{"compound": "orthorhombic Cs2HgTe2", "space_group": "Ibam, No. 72", "method": "TASK", "calculated electronic band gap [eV]": 2.30}
{"compound": "CuSn2", "system": "thin (001)-oriented layer, thickness ~12 Å, Sb replacing the outermost Sn atoms", "method": "HSE", "calculated electronic band gap [eV]": 0.00}
{"compound": "Pt2Al", "space_group": "Pnma", "system": "(100) surface, 10.8 Å film", "method": "mBEEF", "calculated electronic band gap [eV]": 0.00}
{"compound": "monoclinic NaHgSe", "space_group": "C2/m, No. 12", "method": "GW (G0W0 from r²SCAN)", "calculated electronic band gap [eV]": 2.66}
{"compound": "Sc2Ge", "space_group": "P4/nmm", "system": "(001) surface, 7.4 Å film", "method": "HSE", "calculated electronic band gap [eV]": 0.00}
{"compound": "Ca2CdBi2", "space_group": "Cmc21", "method": "HISS", "calculated electronic band gap [eV]": 0.64}
{"compound": "tetragonal aluminum antimonide", "space_group": "P42/mnm, No. 136", "method": "BLYP", "calculated electronic band gap [eV]": 0.91, "measured": "AlSb (zincblende, F-43m): band gap = 1.6 eV (0 K)"}
{"compound": "orthorhombic KTlAu2I4", "space_group": "I222, No. 23", "method": "GW (G0W0 from PBE)", "remark": "doubtful: the step to a band edge, which was taken from another method's bands, may not hold here", "calculated electronic band gap [eV]": 3.61}
{"compound": "orthorhombic FrCuO", "space_group": "Cmcm, No. 63", "method": "HSE", "calculated electronic band gap [eV]": 2.08}
{"compound": "tetragonal HfTa4Nb5", "space_group": "P4/mmm, No. 123", "system": "(101) surface plane, 9.7 Å thick film", "method": "HSE", "calculated electronic band gap [eV]": 0.00}
{"compound": "Cs3F2Cl", "space_group": "P-3m1", "system": "(10-10) surface, 3.8 Å film", "method": "HSE", "calculated electronic band gap [eV]": 5.35}
{"compound": "LaRu2B2", "space_group": "Fddd", "system": "(010) surface, 6.8 Å film", "method": "HSE03", "calculated electronic band gap [eV]": 0.00}
{"compound": "Mn2ZnC", "space_group": "R-3m", "system": "(11-20) surface, 7.0 Å film", "method": "HSE", "calculated electronic band gap [eV]": 0.00}
{"compound": "tetragonal Nb2TiGe2", "space_group": "P4/mbm, No. 127", "method": "r²SCAN", "calculated electronic band gap [eV]": 0.00}
{"compound": "Sc5Sb4S", "space_group": "I4/mmm", "system": "(110) surface, 8.6 Å film", "method": "GGA-PBEsol", "calculated electronic band gap [eV]": 0.00}
{"compound": "rhombohedral InBi2Te4", "space_group": "R-3m, No. 166", "system": "2D slab, number of layers: 1", "method": "HISS", "calculated electronic band gap [eV]": 0.00}
{"compound": "tetragonal Zr4NiP", "space_group": "P4/mcc, No. 124", "system": "(101) surface plane, 6.1 Å thick film", "method": "HSE", "calculated electronic band gap [eV]": 0.00}
{"compound": "Sc4CSe2S", "space_group": "Cmmm", "method": "HSE", "calculated electronic band gap [eV]": 0.00}
{"compound": "tetragonal HfCo2BSi", "space_group": "I4mm, No. 107", "method": "HSE", "calculated electronic band gap [eV]": 0.00}
{"compound": "Pd6InBi2", "system": "thin (10-10)-oriented layer, ≈13-Å-thick layer with the outermost Pd substituted by Ni, indices in the ordered crystal's lattice basis", "method": "HSE", "calculated electronic band gap [eV]": 0.00}
{"compound": "orthorhombic dinickel silicide", "space_group": "Pmmn, No. 59", "system": "(010) surface plane, 3.8 Å thick film", "method": "GGA-PBEsol", "calculated electronic band gap [eV]": 0.00, "measured": "bulk Ni2Si (Pnma): band gap = 0 eV (metallic, no gap)"}
{"compound": "tetragonal Ba4Mg5Y", "space_group": "P4/mmm, No. 123", "system": "(110) surface plane, 11.6 Å thick film", "method": "HSE", "calculated electronic band gap [eV]": 0.00}
{"compound": "hexagonal Ta2MoCrN4", "space_group": "P-6m2, No. 187", "system": "(11-20) surface plane, 4.2 Å thick film", "method": "HSE12s", "calculated electronic band gap [eV]": 0.00}
{"compound": "SnTe", "space_group": "Pnma", "system": "sheet, 1 layer", "method": "r²SCAN+rVV10", "calculated electronic band gap [eV]": 0.94, "measured": "SnTe (ferroelectric distorted rock salt, 1 unit cell thick, Fm-3m): band gap = 1.5 eV (few layers, film, 0.63 nm, (001) face, 4.7 K, scanning tunneling spectroscopy)"}